Task: estimate the MACE-MPA-0 (machine-learned potential) result for ordered In0.75Ga0.25N [Pm].
Answer: volume per atom 15 Å³ per atom

Task: estimate the DFT (PBEsol) result for ordered Mg0.75Zn0.25S [R-3m] (at 6 GPa).
Answer: volume per atom 16 Å³ per atom

Q: What does EAM (force field) give for AgPd [P3m1] (+2.4% biaxial strain in the (11-20) plane)?
A: The volume per atom is 16 Å³ per atom.

Task: estimate the PET-OMat-S (machine-learned potential) result for ordered Hf0.5Zr0.5Mo2N3 [P3m1] (+1.6% biaxial strain in the (0001) plane).
Answer: volume per atom 11 Å³ per atom

Task: estimate the SevenNet-0 (machine-learned potential) result for PbSrHfZrO6 [F-43m].
Answer: volume per atom 15 Å³ per atom

Q: What does DFT (PBEsol) give for Cd2ZnS2Se [Imm2]?
A: The volume per atom is 24 Å³ per atom.

Q: What does DFT (PBEsol) give for Ga2AlN3 [P3m1] (+0.8% biaxial strain in the (10-10) plane)?
A: The volume per atom is 11 Å³ per atom.

Task: estimate the DFT (PBE) result for CoIr2PdSi4 [Pm] (at 12 GPa).
Answer: volume per atom 13 Å³ per atom

Q: What does DFT (PBE) give for Cs2LiFeF6 [P-3m1]?
A: The volume per atom is 18 Å³ per atom.

Task: estimate the DFT (PBEsol) result for TiMo2SnS8 [C2/m] (+2.25% uniaxial strain along [100]).
Answer: volume per atom 20 Å³ per atom

Q: What does DFT (PBE) give for InCuO [Cmme] (remark: doubtful: it relaxed to a cell whose proportions differ from the given one's by over 8%)?
A: The volume per atom is 19 Å³ per atom.

Task: estimate the DFT (PBE) result for LiI [Fm-3m].
Answer: volume per atom 27 Å³ per atom
In experiments on LiI (Fm-3m), the volume is 27.00 Å³/atom (diffraction).

Task: estimate the DFT (LDA) result for GaInO3 II.
Answer: volume per atom 11 Å³ per atom
As measured, it has a volume of 11.42 Å³/atom (diffraction).

Task: estimate the DFT (PBE) result for HfMn2Ru9 [R3m].
Answer: volume per atom 14 Å³ per atom

Task: estimate the PET-OMAD-S (machine-learned potential) result for Ta2CN [Pmmn].
Answer: volume per atom 11 Å³ per atom

Task: estimate the SevenNet-l3i5 (machine-learned potential) result for Bi2Te [P-3m1].
Answer: volume per atom 36 Å³ per atom

Task: estimate the PBE+U result for Sr2ScMn3O7 [Pmmm].
Answer: volume per atom 13 Å³ per atom

Q: What does DFT (r2SCAN) give for Hf4NbN5 [R-3m]?
A: The volume per atom is 11 Å³ per atom.

Task: estimate the SevenNet-l3i5 (machine-learned potential) result for CuSbBr4 [P2/m] (at 4 GPa).
Answer: volume per atom 26 Å³ per atom

Task: estimate the BLYP result for GeSiN2O [Cc] (-2% uniaxial strain along [010]).
Answer: volume per atom 13 Å³ per atom

Q: What does DFT (PBEsol) give for Ta3Nb3V2N8 [P3m1] (-1.6% biaxial strain in the (0001) plane)?
A: The volume per atom is 10 Å³ per atom.

Q: What does DFT (r2SCAN) give for Li2O [Pn-3m]?
A: The volume per atom is 12 Å³ per atom.
Experimentally, Li2O (Fm-3m) has a volume of 8.23 Å³/atom (diffraction).

Q: What does PET-OMat-S (machine-learned potential) give for ordered Ba0.5Ca0.5Cd2Sb2 [P2/m]?
A: The volume per atom is 32 Å³ per atom.

Q: What does DFT (PBEsol) give for NdNi3C [Pm-3m] (at 3 GPa)?
A: The volume per atom is 12 Å³ per atom.

Q: What does PET-OMAD-S (machine-learned potential) give for MgCd4Se2Te3 [I-4m2] (-0.75% uniaxial strain along [110])?
A: The volume per atom is 31 Å³ per atom.

Task: estimate the SevenNet-0 (machine-learned potential) result for NiFe [R-3m].
Answer: volume per atom 11 Å³ per atom
Measurements on NiFe (P4/mmm) find a volume of 11.49 Å³/atom (diffraction).

Task: estimate the DFT (PBEsol) result for ordered Ge0.25Si0.75 [C2/m] (at 2 GPa).
Answer: volume per atom 20 Å³ per atom

Q: What does rigid-ion Morse (force field) give for Cu2O [Pn-3m] (+1.5% biaxial strain in the (001) plane)?
A: The volume per atom is 13 Å³ per atom.
Experiment gives unstrained Cu2O (Pn-3m) a volume of 12.97 Å³/atom (diffraction).

Task: estimate the SevenNet-0 (machine-learned potential) result for Ag3Au3Sn2 [Pm].
Answer: volume per atom 20 Å³ per atom

Q: What does Tersoff (force field) give for GeSi6 [R3m] (+1% biaxial strain in the (0001) plane)?
A: The volume per atom is 21 Å³ per atom.

Q: What does SevenNet-l3i5 (machine-learned potential) give for Co6TiSiGe5 [P6mm]?
A: The volume per atom is 13 Å³ per atom.

Q: What does PET-OMAD-S (machine-learned potential) give for WRe3B8 [Imm2] (-1.2% biaxial strain in the (001) plane)?
A: The volume per atom is 9 Å³ per atom.